Computed values

According to HSEsol+SOC, La3Cd2Sn4 in C2/m has an electronic density of states near the Fermi level (within about 0.2 eV) of 0.355 states/eV per atom. According to BEEF-vdW, Ti5CuNi2 in P4/mmm (remark: doubtful: it includes the strain energy of another functional's geometry) has a relative energy E_rel (reference: I4/mmm ordering) of -1.205 meV/atom. According to LDA, LaRuMnSi2 in I-4m2 (remark: doubtful) has an elastic stiffness constant C44 of 81.50 GPa, an E_MCA (positive: easy axis, negative: easy plane) of 0.123 meV/atom, a magnetocrystalline anisotropy energy per unit volume (positive values favor an easy axis) of 1.191 MJ/m³, an orbital moment of the most magnetic element of 0.029 Bohr magnetons, a Poisson's ratio (Voigt–Reuss–Hill average) of 0.300 and a polycrystalline longitudinal elastic wave velocity v_l of 5.590 km s⁻¹. At the r²SCAN level, MnCuCoAl in F-43m shows a magnetic moment of 1.30 μB/atom. According to rSCAN, OsRhPtNi in Pmmm has an electronic density of states near the Fermi level (within about 0.2 eV) of 1.374 states/eV per atom and an average v_F of 3.274 10⁵ m/s. At the SG4 level, W3Sn in Pm-3n shows a ΔH_f of 0.29 eV atom⁻¹. According to MACE-MPA-0 (machine-learned potential), MoSi3C4 in Fmm2 (Amm2 order) has a ΔH_f of 0.14 eV atom⁻¹. At the r²SCAN level, PdCo2Sn4 in C2/m (+0.8% (100) biaxial strain) shows an a-axis lattice constant of 12.49 Å, a b of 4.147 Å, a c-axis lattice parameter of 5.203 Å, a calculated density of 8.875 g/cm^3, an avg. NN distance r_NN of 2.634 Å and a shortest Sn nearest-neighbour distance of 2.618 Å. At the r²SCAN level, BaSc4O7 in Pmmn shows a median energy of optical excitations of 8.487 eV. At the PET-MAD-S 1.6 (machine-learned potential) level, KLiZn3O4 in Cm (+0.5% (001) biaxial strain) shows a cell volume per atom of 12.3 Å^3/atom. According to HSE06, LaScCu2O4 in P-3m1 has a bulk modulus K of 119 GPa. At the r2SCAN+D3(BJ) level, C26H26Br2N2S3 in P-1 (remark: doubtful: it includes the strain energy of another functional's geometry) shows a ΔH_f of -0.06 eV atom⁻¹. At the HSE12s level, Cu4Ag2PdIn3Sn2 in Pm (+3% axial strain in the [001] direction) shows a calculated E_gap of 0.00 eV. According to PBEsol, CsPtF6 in R-3m has a bulk modulus K of 16 GPa. At the r2SCAN-L level, Zr5S4 in I4/m shows an electronic density of states near the Fermi level (within about 0.2 eV) of 0.731 states/eV per atom. At the r²SCAN level, δ-Pd2Al3 (+2% axial strain in the [1-100] direction) shows a cell volume per atom of 16.0 Å^3/atom. At the MACE-MPA-0 (machine-learned potential) level, MoMnIr6 in P-6m2 (remark: not the ground state) shows an elastic stiffness constant C44 of 139.9 GPa, a Poisson's ratio (Voigt–Reuss–Hill average) of 0.259, a polycrystalline longitudinal elastic wave velocity v_l of 5.233 km s⁻¹, a speed of sound (shear waves, polycrystal) of 2.985 km s⁻¹ and an elastic Debye temperature θ_D of 407.2 K. At the LDA+SOC level, chromium(II) sulfide in P6_3/mmc (remark: not the ground state) shows a magnetic moment of 1.02 μB/atom. According to r²SCAN, LiZrIrSi in F-43m has a cell volume per atom of 14.8 Å^3/atom. According to PBEsol, Sr2PdLiAs2 in P-6m2 has an electronic density of states near the Fermi level (within about 0.2 eV) of 0.568 states/eV per atom. At the PBEsol level, CaGa4O7 in C2/c (+0.8% axial strain in the [100] direction) shows an E_strain of 0.199 meV/atom and a uniaxial normal stress (compression negative) of 0.723 GPa. According to MVS, V6GaFe in Pm-3 has a calculated E_gap of 0.00 eV. According to OFR2, D1a WNi4 has an electronic density of states near the Fermi level (within about 0.2 eV) of 0.921 states/eV per atom. According to SevenNet-0 (machine-learned potential), PtCu3Al6 in P3m1 has a bulk modulus K of 117 GPa. At the PET-OMat-S (machine-learned potential) level, K3AgH4 in Imm2 shows a ΔH_f of -0.11 eV atom⁻¹. At the PBEsol level, K3Cl2Br in P-3m1 shows an a-axis lattice constant of 4.487 Å, a c-axis lattice parameter of 11.01 Å, a calculated density of 2.319 g/cm^3 and an avg. NN distance r_NN of 3.158 Å. According to RPA@r2SCAN, Zr2BC in Cmcm has a ΔH_f of -0.89 eV atom⁻¹. At the BEEF-vdW level, rhenium hexachloride in P-31m shows an electronic density of states near the Fermi level (within about 0.2 eV) of 0.729 states/eV per atom, a spin polarisation in the vicinity of the Fermi level of 97.73 % and a largest local magnetic moment (spin contribution) of 0.805 Bohr magnetons. At the MACE-MPA-0 (machine-learned potential) level, Nb2Fe2In in P4/mbm (remark: without LO-TO splitting) shows a highest optical phonon frequency at Γ of 175 cm⁻¹. According to r2SCAN+rVV10, C8H4N2S2 in P2_1/c has a cell volume per atom of 11.2 Å^3/atom. In the lab, it shows a volume of 11.69 Å³/atom (153 K, diffraction). At the PET-OMat-S (machine-learned potential) level, Co2AlSn in P4/mmm (ordered, space group P4/mmm, 33% unlike pairs) shows a total energy minus that of the P4/mmm configuration in which 67% of pairs are unlike of 0.059 meV/atom. At the optB88-vdW level, β-NaFeO2-type zinc germanium nitride (+0.75% axial strain in the [100] direction) shows a calculated E_gap of 1.91 eV. Experiment gives unstrained ZnGeN2 (orthorhombic, Pna21) a band gap of 3.3 eV (direct).